Simulation summary

According to PBEsol, Os [P63/mmc] has a volume of 13.9 Å³ per atom. In the lab, it shows a volume of 13.98 Å³/atom (diffraction).
At the PBEsol level, MgCr₂Se₄ [No. 227] shows an energy of formation of -0.67 eV per atom.
According to EAM (force field), Fe2CoNi [P4/mmm] has a volume of 11.4 Å³ per atom.
According to B3LYP, a neutral O vacancy (3-fold site) in ScInO3 [P63/mmc] (30-atom cell) has a theoretical widest gap near the Fermi level of 2.138 eV and a theoretical gap between filled and empty levels of 1.440 eV.
At the LDA level, the NiCu₃ (11-20) surface [No. 166] (thickness t = 3.7 Å) shows a density of states within about 0.2 eV of the Fermi level of 0.823 states/eV per atom.
At the r2SCAN level, N_{C} (next to 1 Nb and 3 Si) in NbSi₂C₃ [No. 156] (1 out of 12) shows a density of states within about 0.4 eV of the Fermi level of 0.328 states/eV per atom.
At the PBEsol level, a neutral Al vacancy in Ti4CdAlC2 [P-6m2] (32-atom cell) shows a density of states within about 0.4 eV of the Fermi level of 0.640 states/eV per atom.
According to LAK, a sheet of MgSn3O4 [Amm2] (1 layer) (remark: doubtful) has an ionization potential of 5.56 eV.
At the PBE level, a neutral N interstitial in delta-MoN [P63mc] (32-atom cell) shows a density of states within about 0.4 eV of the Fermi level of 0.420 states/eV per atom.
At the PBE level, HfW₅N₆ [No. 162] shows a volume of 10.5 Å³ per atom.
According to mBJ, CdSnO3 [C2/m] has a theoretical widest gap near the Fermi level of 2.488 eV and a theoretical gap between filled and empty levels of 2.488 eV. In the lab, CdSnO3 (perovskite) shows a band gap of 3.0 eV.
At the SevenNet-l3i5 (machine-learned potential) level, the (11-20) surface of NiCu [P-6m2] (7.4 Å film) shows a surface energy of 1.92 J/m².
At the WC level, the GaSe (10-10) surface [No. 194] (thickness t = 16.3 Å) (remark: doubtful: it includes the strain energy of another functional's geometry) shows a surface energy of 0.39 J/m².
At the PET-MAD-S 1.6 (machine-learned potential) level, Cs₂SrPbF₆ [No. 225] shows a volume of 22.1 Å³ per atom.
According to PBE+D3(BJ), a two-dimensional structure of In₄TeSe₂S [No. 8] (2-layer stack) (remark: doubtful) has an ionization potential of 5.31 eV.
According to rev-vdW-DF2, a two-dimensional structure of GeSb₂Se₄ [No. 160] (1-layer-thick film) has a mean distance to the nearest neighbour of 2.785 Å, a height between the outermost atoms of 10.52 Å and a lattice constant a of 3.994 Å.